DFT results

Calculations on VTiCoSi₂ (#119) (in the ZrTiCoSi₂ lattice) with PBE yield a density of states within about 0.2 eV of the Fermi energy of 1.093 states/eV per atom, a spin polarization ratio near the Fermi energy of 65.77 % and a maximum spin magnetic moment on a single atom of 1.919 μB.
Calculations on ordered PdGe₀.₅Si₀.₅ (#4) with vdW-DF-cx yield a density of states within about 0.2 eV of the Fermi energy of 0.291 states/eV per atom.
Calculations on Nb₃W₂Mo (#156) (under uniaxial strain of +0.8% in the [112̄0] direction) with LAK yield a density of states within about 0.2 eV of the Fermi energy of 0.709 states/eV per atom.
Calculations on Ti2Ta2Co5Ni (P4/mmm) with PBE yield a density of states within about 0.2 eV of the Fermi energy of 1.062 states/eV per atom, a spin polarization ratio near the Fermi energy of 7.56 % and a maximum spin magnetic moment on a single atom of 1.023 μB.
With PBEsol, we obtain for TaNbCN (#123) (under uniaxial strain of +3% in the [001] direction) a density of states within about 0.2 eV of the Fermi energy of 0.397 states/eV per atom and an average band velocity magnitude at E_F of 8.128 10⁵ m/s.
With PBEsol, we obtain for MoN (#187) (in the TaN lattice) a density of states within about 0.2 eV of the Fermi energy of 0.591 states/eV per atom and an average band velocity magnitude at E_F of 5.832 10⁵ m/s.
Calculations on Hf4ZrC2N3 (Imm2) (-0.5% biaxial strain in the (001) plane) with TPSS yield a density of states within about 0.2 eV of the Fermi energy of 0.264 states/eV per atom.
With SCAN, we obtain for HfSnSO (P3m1) a density of states within about 0.2 eV of the Fermi energy of 0.709 states/eV per atom and an average band velocity magnitude at E_F of 3.549 10⁵ m/s.
With LDA, we obtain for AgInAu₂Sn (#156) (under an applied pressure of 4 GPa) a density of states within about 0.2 eV of the Fermi energy of 0.335 states/eV per atom.
With r2SCAN+rVV10, we obtain for MoReS₄ (#187) (under an applied pressure of 3 GPa) a density of states within about 0.2 eV of the Fermi energy of 0.390 states/eV per atom, a spin polarization ratio near the Fermi energy of 50.08 % and a maximum spin magnetic moment on a single atom of 0.699 μB.
With LDA, we obtain for orthorhombic NiGe a density of states within about 0.2 eV of the Fermi energy of 0.327 states/eV per atom.
Calculations on Pt with LDA yield a density of states within about 0.2 eV of the Fermi energy of 1.750 states/eV per atom, an average band velocity magnitude at E_F of 4.435 10⁵ m/s, a Voigt–Reuss–Hill shear modulus of 66.82 GPa, a modulus of elasticity (Hill average) of 186.7 GPa, an elastic tensor component C11 of 371.2 GPa and an elastic tensor component C12 of 268.8 GPa. As measured, it has a shear modulus of 61 GPa (fcc, commercial purity), a Young's modulus of 168 GPa (isotropic), a C11 of 347 GPa (cubic, single crystal, 298 K) and a C12 of 251 GPa (cubic, single crystal, 298 K).
Calculations on an isolated sheet of NiSBr (in the CrSBr lattice) with LDA yield a density of states within about 0.2 eV of the Fermi energy of 0.619 states/eV per atom.
Calculations on L1₁-ordered CuPt (in the NiPt lattice) with PBEsol (remark: doubtful) yield a density of states within about 0.2 eV of the Fermi energy of 0.411 states/eV per atom.
Calculations on AgAl₃ (#166) with PBEsol (remark: doubtful) yield a density of states within about 0.2 eV of the Fermi energy of 0.361 states/eV per atom.
Calculations on ThTc₂Si₂ (#139) (ε_biax = -1.6% in the (001) plane) with r2SCAN+SOC yield a density of states within about 0.2 eV of the Fermi energy of 0.916 states/eV per atom, a strain energy per atom of 2.987 meV atom⁻¹ and a mean in-plane stress σ_∥ (positive = tensile) of -1.685 GPa.
Calculations on CoNi₃ (#166) (under uniaxial strain of -1.5% in the [0001] direction) with r2SCAN yield a density of states within about 0.2 eV of the Fermi energy of 1.063 states/eV per atom, an average band velocity magnitude at E_F of 3.424 10⁵ m/s, a spin polarization ratio near the Fermi energy of -74.24 % and a maximum spin magnetic moment on a single atom of 1.882 μB. Measurements on unstrained CoNi3 (alloy, Fm-3m) find an ordered moment of 1.9 μB (for Co, neutron diffuse scattering).
With PBE, we obtain for ZrMoN2 (P-6m2) (at 7.5 GPa) a density of states within about 0.2 eV of the Fermi energy of 0.521 states/eV per atom and an average band velocity magnitude at E_F of 2.686 10⁵ m/s.
With PBE, we obtain for Ni3Sb (Pmmn) (+2% uniaxial strain along [001], other dimensions held) a density of states within about 0.2 eV of the Fermi energy of 0.794 states/eV per atom, a strain energy per atom of 3.372 meV atom⁻¹ and a stress along the uniaxial loading direction (positive for tension) of 4.178 GPa.
Calculations on HfCoSi (#216) (ε_biax = -2.25% in the (110) plane) with PBE yield a density of states within about 0.2 eV of the Fermi energy of 1.452 states/eV per atom, an average band velocity magnitude at E_F of 1.735 10⁵ m/s, a spin polarization ratio near the Fermi energy of -20.10 % and a maximum spin magnetic moment on a single atom of 0.323 μB.
With PBE, we obtain for Co₃NiB₂ (#42) a density of states within about 0.2 eV of the Fermi energy of 1.204 states/eV per atom, a spin polarization ratio near the Fermi energy of -52.89 % and a maximum spin magnetic moment on a single atom of 0.878 μB.
With PBE, we obtain for CoPdTe₄ (#10) (-2.4% biaxial strain in (001), no Poisson relaxation) a density of states within about 0.2 eV of the Fermi energy of 0.390 states/eV per atom.
With PBEsol, we obtain for LiHfZr₂ (#25) a density of states within about 0.2 eV of the Fermi energy of 1.230 states/eV per atom and an average band velocity magnitude at E_F of 2.442 10⁵ m/s.
Calculations on Ge₃C (#156) (ε_biax = -0.8% in the (0001) plane) with GFN1-xTB (tight binding) yield a density of states within about 0.2 eV of the Fermi energy of 0.132 states/eV per atom, a strain energy per atom of 1.320 meV atom⁻¹ and a mean in-plane stress σ_∥ (positive = tensile) of -1.480 GPa.
Calculations on Ti2NF2I (Pmmm) with PBEsol yield a density of states within about 0.2 eV of the Fermi energy of 0.373 states/eV per atom.
Calculations on TiTaGe₂ (#25) with PBEsol yield a density of states within about 0.2 eV of the Fermi energy of 0.449 states/eV per atom and an average band velocity magnitude at E_F of 6.078 10⁵ m/s.
With PBE+D3(BJ), we obtain for VSnS₄ (#10) (ε_biax = -1.5% in the (100) plane) a density of states within about 0.2 eV of the Fermi energy of 0.448 states/eV per atom, a spin polarization ratio near the Fermi energy of 62.93 %, a maximum spin magnetic moment on a single atom of 0.788 μB, a strain energy per atom of 4.542 meV atom⁻¹ and a mean in-plane stress σ_∥ (positive = tensile) of -2.344 GPa.
Calculations on TiNb₂MoN₄ (#164) (ε_biax = -1.5% in the (0001) plane) with SCAN yield a density of states within about 0.2 eV of the Fermi energy of 0.348 states/eV per atom.
With PBEsol, we obtain for LiIrAu (Imma) (-2.4% uniaxial strain along [100]) a density of states within about 0.2 eV of the Fermi energy of 0.375 states/eV per atom and a stress along the uniaxial loading direction (positive for tension) of -6.795 GPa.
Calculations on WNbO₄ (#65) (ε_biax = +4.5% in the (001) plane) with PBEsol yield a density of states within about 0.2 eV of the Fermi energy of 0.486 states/eV per atom, a strain energy per atom of 75.51 meV atom⁻¹ and a mean in-plane stress σ_∥ (positive = tensile) of 22.46 GPa.
With PBEsol, we obtain for In2GaSbAs4 (I-4) a density of states within about 0.2 eV of the Fermi energy of 0.281 states/eV per atom.
Calculations on MoAl3 (I4/mmm) with PBE yield a density of states within about 0.2 eV of the Fermi energy of 0.759 states/eV per atom and an average band velocity magnitude at E_F of 3.124 10⁵ m/s.